We ran GGA-PBE on TaW (Pm-3m) and found that its volume is 17.1 Å³/atom.

When PtNi3Ge2Si2 (Pm) is calculated with MACE-MPA-0 (machine-learned potential), the formation energy is -0.43 eV/atom.

We ran DFT-LDA on InGaPAs (Pmm2) (under biaxial strain of -1.5% in the (001) plane) and found that its energy relative to the unstrained cell is 3.620 meV/atom and its mean in-plane stress, positive in tension is -1.668 GPa.

We ran optB88-vdW on PtWSe4 (P2/m) (4 GPa) and found that its density of states within about 0.2 eV of the Fermi level is 0.563 states/eV per atom.

When VTa (P-3m1) is calculated with rSCAN, the calculated band gap is 0.00 eV.

We ran DFT-LDA on Pb2Zn3SeTe4 (Imm2) and found that its calculated band gap is 0.00 eV.

When Mg5ZnO6 (C2/m) is calculated with GGA-PBEsol, the hole mass (harmonic mean over directions) is 1.676 m_e.

We ran GGA-PBEsol on MnCoPdNi (Pmm2) (under biaxial strain of +2% in the (010) plane) and found that its longest distance from Mn to its first shell of neighbours is 2.871 Å and its strain normal to the (010) plane is -2.456 %.

Measurements on ScAlO3 (orthorhombic perovskite, Pnma) find a bulk modulus of 232 GPa (298 K). We ran rigid-ion Morse (force field) on ScAlO3 (Pm-3m) and found that its bulk modulus is 186 GPa.

We ran MACE-MPA-0 (machine-learned potential) on Pb2TiZrO6 (Fm-3m) and found that its volume is 13.6 Å³/atom.

When Cs4BiNbCl12 (R-3m) is calculated with r²SCAN (remark: doubtful), the electron effective mass is 4.82 m_e.

We ran PET-OMAD-S (machine-learned potential) on Hf3Si3N8 (P-6) and found that its bulk modulus is 151 GPa.

We ran GGA-PBEsol on Pt7Ni (P2/m) (under biaxial strain of -2% in the (001) plane) and found that its lattice constant a is 4.644 Å, its lattice constant b is 2.690 Å, its lattice constant c is 9.271 Å, its density is 20.73 g/cm³, its mean distance to the nearest neighbour is 2.673 Å and its shortest distance from Ni to its first shell of neighbours is 2.670 Å.

When CrVS4 (P-6m2) is calculated with vdW-DF-C09, the formation energy is -1.07 eV/atom.

In experiments on unstrained Au3Cu (Pm-3m), the volume is 15.76 Å³/atom (diffraction). When L12 Au3Cu (under biaxial strain of +1% in the (001) plane) is calculated with PET-OMat-S (machine-learned potential), the volume is 16.5 Å³/atom.

When HfVO4 (P21) is calculated with PET-OMat-S (machine-learned potential), the lowest optical phonon at the zone centre (negative if imaginary) is 27.92 cm⁻¹.

Measurements on PbTiO3 (P4mm) at ambient pressure find a volume of 12.66 Å³/atom (90 K, diffraction). We ran CHGNet 0.3.0 (machine-learned potential) on cubic perovskite PbTiO3 (7.5 GPa) and found that its volume is 12.0 Å³/atom.

We ran PET-OMAD-S (machine-learned potential) on W4Hf3Si5 (Cm) (under biaxial strain of +0.75% in the (001) plane) and found that its volume is 16.5 Å³/atom.

When Ba2RuNbO6 (P4/mmm) (+3% biaxial strain in the (110) plane) is calculated with GGA-PBEsol, the magnetic moment is 0.11 μB/atom.

When ThBiTe (P4/nmm) is calculated with AM05, the volume is 30.2 Å³/atom.

When K2NiF4-type Sr2ZrO4 is calculated with r²SCAN (remark: doubtful), the electron effective mass is 0.54 m_e.

We ran MS2 on ZrTi2N3 (I4/mmm) ([100] axis strained uniaxially by -4.5%) and found that its density of states within about 0.2 eV of the Fermi level is 0.361 states/eV per atom.

We ran GGA-PBE on ZnSn2GeO4 (Cm) (under biaxial strain of -1.2% in the (100) plane) and found that its calculated band gap is 1.31 eV.

We ran r²SCAN on Ti5NbC3N3 (P3m1) and found that its density of states within about 0.4 eV of the Fermi level is 0.322 states/eV per atom.